First-principles data

- rhombohedral Bi₂MnPdO₆ (R3, no. 146): r2SCAN+U and HSE06 largest shear thickness coupling k2 14.6 %, largest clamped film e31f 2.48 C/m², largest harvesting figure 12.7 GPa
- monoclinic BaLaGaS₄ (P2₁/m, no. 11), CB electrons: HSE06 with spin–orbit coupling Seebeck coefficient at 900 K (doping 1e+18 per cm³) -573 μV/K, Seebeck coefficient at 900 K (doping 1e+19 per cm³) -376 μV/K, Seebeck coefficient at 900 K (doping 1e+20 per cm³) -188 μV/K
- rock-salt NaCl (Fm-3m): DFT (r2SCAN) volume 22 Å³ per atom [measured: volume = 22.42 Å³/atom (295 K, diffraction)]
- rhombohedral CoIn₂GeO₆ (R3, no. 146): r2SCAN+U mean phonon frequency (Co) 204 cm-1, mean phonon frequency (In) 174 cm-1, mean phonon frequency (Ge) 272 cm-1, mean phonon frequency (O) 455 cm-1
- monoclinic lanthanum ammonium sulfate (P2₁/m, no. 11): DFT (r2SCAN) (remark: has imaginary modes) most imaginary phonon frequency -106 cm-1, highest phonon frequency 3469 cm-1, highest longitudinal phonon frequency at gamma 3469 cm-1
- I-copper tungsten selenide, at 300 K: r2SCAN+rVV10 median free path (heat carriers) 50 nm, median speed (heat carriers) 1.6 km/s, median lifetime (heat carriers) 26 ps
- orthorhombic Ag₂InF₅ (Cmcm, no. 63), p-type carriers: HSE06 with spin–orbit coupling Seebeck coefficient at 300 K (doping 1e+18 per cm³) 734 μV/K, Seebeck coefficient at 300 K (doping 1e+19 per cm³) 535 μV/K, Seebeck coefficient at 300 K (doping 1e+20 per cm³) 337 μV/K, Seebeck coefficient at 300 K (doping 1e+21 per cm³) 138 μV/K
- triclinic chromium phosphorus tetrasulfide (P-1, no. 2): r2SCAN+rVV10 highest phonon frequency 657 cm-1, highest longitudinal phonon frequency at gamma 652 cm-1, mean phonon frequency 278 cm-1, Debye temperature of the mean phonon frequency 532 K, widest phonon gap 83 cm-1, zero point energy 51.6 meV/atom